First-principles data

When BFe (Pnma) is measured, the ordered moment is 1.1 μB (for Fe, 4 K, magnetisation). At the DFT (PBE) level, tetragonal BFe [I41/amd] shows a density of states within about 0.2 eV of the Fermi energy of 0.678 states/eV per atom, a spin polarization P close to the Fermi level of -70.11 % and a highest spin moment of any atom of 1.416 μ_B.